Computed values

According to r2SCANh, rhombohedral Sn2Ge3SiN8 (R3m) (under uniaxial strain of -0.75% in the [0001] direction) has a theoretical energy band gap of 2.81 eV.
According to hybrid DFT (HSE06), monoclinic CdHg2In3Sb3O3 (Cm) has a theoretical energy band gap of 0.74 eV.
At the OFR2 level, hexagonal TiPdAl (P6_3/mmc) (under biaxial strain of +2% in the (0001) plane, other dimensions fixed) shows a theoretical energy band gap of 0.00 eV.
According to r2SCAN+D3(BJ), tetragonal ZrIrCuZn (I-4m2) has a theoretical energy band gap of 0.00 eV.
At the HSE12s level, monoclinic SrTiP2O8 (C2/m) shows a theoretical energy band gap of 4.85 eV. When SrTiP2O8 (phase not stated) is measured, the optical gap is 3.6 eV (UV absorption edge, UV-Vis absorption).
At the DFT (LDA) level, Ti2Mo2S5Se3 (P3m1) (+3.38% shear strain between [11-20] and [1-100]) shows a theoretical energy band gap of 0.00 eV.
According to LC-ωPBE, monoclinic VGe2I6 (C2/m) has a theoretical energy band gap of 6.31 eV.
At the GLLB-SC level, trigonal BeCd2Te3 (P3m1) (+2.4% (0001) biaxial strain) shows a theoretical energy band gap of 1.92 eV.
At the hybrid DFT (HSE06) level, trigonal CaCd2O3 (P-3m1) shows a theoretical energy band gap of 2.08 eV.
According to r2SCAN+SOC, monoclinic RbK3N4F2 (Cm) (at a pressure of 5 GPa) has a theoretical energy band gap of 0.00 eV.
At the mBJ level, tetragonal Pb4CdTe5 (I4/m) shows a theoretical energy band gap of 0.52 eV.
At the DFT (r2SCAN) level, Hg3ZnS3Te (Pm) (remark: doubtful: the gap is so narrow that the bands may be crossed or inverted) shows a theoretical energy band gap of 0.04 eV.
According to hybrid DFT (HSE06), rhombohedral InGaN2 (R-3m) (under biaxial strain of +1.6% in the (10-10) plane, other dimensions fixed) has a theoretical energy band gap of 1.48 eV. In the lab, In0.5Ga0.5N (alloy, wurtzite, P63mc) shows a band gap of 1.75 eV (film, 295 K, optical absorption).
According to DD-r2SCANH, monoclinic Ag2Al2STeSe2 (C2) has a theoretical energy band gap of 2.74 eV.
According to hybrid DFT (HSE06), tetragonal calcium hydride (P4_2/mnm) has a theoretical energy band gap of 4.01 eV.
According to DFT (r2SCAN), trigonal RuCoPbO6 (P312) (at a pressure of 8 GPa) has a theoretical energy band gap of 0.00 eV.
At the hybrid DFT (HSE06) level, brookite TiO2 (Pbca) (+0.8% uniaxial strain along [001]) shows a theoretical energy band gap of 3.88 eV. Measurements on unstrained TiO2 (brookite, Pbca) find a band gap of 3.2 eV (direct).
At the hybrid DFT (HSE06) level, orthorhombic Li3Sc3Ag3Al2Ga (Imm2) (remark: doubtful: the gap is so narrow that the bands may be crossed or inverted) shows a theoretical energy band gap of 0.08 eV.
At the r2SCAN0 level, rhombohedral LuAuTe2 (R-3m) (same cell size and shape as ScAuTe2) shows a theoretical energy band gap of 2.06 eV.
At the DFT (r2SCAN) level, orthorhombic BaAl2Se4 (Cccm) shows a theoretical energy band gap of 3.56 eV.
At the ωB97X level, sphalerite (zinc sulfide) (under biaxial strain of +1% in the (111) plane, other dimensions fixed) shows a theoretical energy band gap of 7.87 eV. Experiment gives unstrained ZnS (β, F-43m) a band gap of 3.6 eV (0 K).
At the optB88-vdW level, rhombohedral BeZn3STe3 (R3m) shows a theoretical energy band gap of 0.57 eV.
At the rVV10 level, rhombohedral Ti3S5Se (R3) (same cell size and shape as Hf3S5Se) shows a theoretical energy band gap of 0.21 eV.
According to HISS, orthorhombic Ca2RhPdGa (Imm2) has a theoretical energy band gap of 0.00 eV.